Calculated properties

Ag$_2$TaNbO$_6$ [R3]
functional: PBE
calculated direct band gap: 2.092 eV

CsRb$_3$Se$_6$ [Cm], -4.5% biaxial strain in the (001) plane, other dimensions held
functional: LDA
effective mass of electrons: 0.54 m₀

Ba3HfZr2O9 [Cmmm]
functional: PBE
effective mass of electrons: 0.47 m₀

WMoS3Se [P3m1], +1.6% biaxial strain in the (0001) plane
functional: PET-OMAD-S+D3(BJ) (machine-learned potential)
strain energy: 7.905 meV/atom
half-trace of the in-plane stress tensor (compression negative): 4.513 GPa

Hf$_3$ZrS$_6$Se$_2$ [Pm], +3% biaxial strain in the (001) plane
functional: PBE+D3(BJ)
effective mass of electrons: 0.60 m₀

AlCNi3 [Pm-3m]
functional: PBE
remark: doubtful
K$_0$: 196 GPa

ZrSiO4 [I41/amd], -4.5% uniaxial strain along [110]
functional: PET-MAD-S 1.6 (machine-learned potential)
cell volume per atom: 10.8 Å³/atom
measured: unstrained ZrSiO4 (I41/amd): volume = 10.90 Å³/atom (diffraction)

InGaO$_3$ [C2/m]
functional: r2SCAN
enthalpy of formation: -1.89 eV/atom

TlGaSeTe [P-6m2], +3% biaxial strain in the (0001) plane
functional: PBE+D3(BJ)
strain perpendicular to the (0001) plane: -2.341 %

GeSi$_4$ [Cm], +1% biaxial strain in the (100) plane, other dimensions held
functional: PBE
strain energy: 2.672 meV/atom
half-trace of the in-plane stress tensor (compression negative): 2.003 GPa

SnMgO2 [P4mm]
functional: PBE+D3(BJ)
enthalpy of formation: -1.78 eV/atom

GaAlSb$_2$ [Pmn2$_1$]
functional: r2SCAN+D4
cell volume per atom: 28.8 Å³/atom

Mg$_2$Zn$_3$O$_5$ [Imm2]
functional: MACE-MPA-0 (machine-learned potential)
cell volume per atom: 12.3 Å³/atom

CaMg$_2$Sb$_2$ [P$\bar{3}$m1], +2.4% biaxial strain in the (10-10) plane, other dimensions held
functional: PBE
strain energy: 8.992 meV/atom
half-trace of the in-plane stress tensor (compression negative): 1.997 GPa

Mn$_3$Bi$_2$O$_8$ [Cmce]
functional: PBE+U
magnetic moment: 0.85 μ_B/atom

TaSiC$_2$ [R3m]
functional: PBE
remark: without LO-TO splitting
highest optical phonon frequency at Γ: 708 cm⁻¹

Cu$_2$GaAlO$_4$ [P$\bar{3}$m1], +3.6% biaxial strain in the (10-10) plane, other dimensions held
functional: LDA+U
strain energy: 39.48 meV/atom
half-trace of the in-plane stress tensor (compression negative): 15.74 GPa

calcite-type scandium orthoborate [R$\bar{3}$c]
functional: HSE06
calculated E$_g$: 6.22 eV

NbRu3O8 [Cmmm], at 6 GPa
functional: PBE
unit-cell parameter a: 6.630 Å
b: 6.730 Å
c-axis length: 5.748 Å
mass density: 6.786 g cm⁻³
average nearest-neighbor distance ⟨d$_{NN}$⟩: 1.953 Å
shortest Ru–neighbor distance in the first coordination shell: 1.873 Å

MoAs [P63/mmc]
functional: revTPSS
N(E) within ~0.2 eV of E$_F$: 0.465 states/eV per atom

stannic oxide (SnO$_2$) [P6$_4$22]
functional: AM05
remark: doubtful
direction-averaged hole mass m$_h$ (harmonic mean): 6.512 m₀

B33 CuZr, +3% biaxial strain in the (100) plane, other dimensions held
functional: optB86b-vdW
N(E) within ~0.2 eV of E$_F$: 1.043 states/eV per atom
mean Fermi speed: 2.264 10⁵ m/s

InAlN$_2$ [P3m1]
functional: B3LYP
calculated E$_g$: 2.56 eV
measured: Al0.5In0.5N (alloy, wurtzite, P63mc): optical gap = 2.56 eV (film, sputtered on sapphire, degenerate n-type 10^20-10^21 cm-3, Burstein-Moss shifted)

Pt$_3$PdGe$_2$Si$_2$ [Pm], +1.6% uniaxial strain along [001], other dimensions held
functional: LDA
N(E) within ~0.2 eV of E$_F$: 0.271 states/eV per atom

WMoSe$_3$Te [P3m1], -1.5% uniaxial strain along [1-100]
functional: PBE+D3(BJ)
frequency of the lowest Γ-point optical mode (negative values denote imaginary frequencies): 29.39 cm⁻¹

titanic chloride (TiCl$_4$) [P2/c], -2.4% biaxial strain in the (001) plane
functional: rev-vdW-DF2
cell volume per atom: 24.1 Å³/atom
measured: unstrained TiCl4 (P21/c): volume = 29.62 Å³/atom (150 K, diffraction)

MoCrC2Se2 [P2/m]
functional: PBEsol
enthalpy of formation: 0.57 eV/atom

Ga2AlBAs4 [Pm], +0.75% uniaxial strain along [100]
functional: revPBE+D3(BJ)
effective mass of electrons: 0.20 m₀

V3MoO6 [R3], +2.4% biaxial strain in the (0001) plane, other dimensions held
functional: r2SCAN
half-trace of the in-plane stress tensor (compression negative): 9.829 GPa

MoSTe, 2D sheet, -2% biaxial strain in its plane
functional: PBE
average nearest-neighbor distance ⟨d$_{NN}$⟩: 2.519 Å
out-of-plane distance between the outermost atoms: 3.429 Å
shortest Mo–neighbor distance in the first coordination shell: 2.421 Å
distance from Mo to its farthest first-shell neighbor: 2.714 Å

W$_4$S$_3$Se$_5$ [P3m1], -2% biaxial strain in the (0001) plane
functional: LDA
effective mass of electrons: 0.43 m₀

GeSi$_2$ [P$\bar{3}$m1]
functional: GW (G₀W₀@PBEsol)
calculated direct band gap: 1.705 eV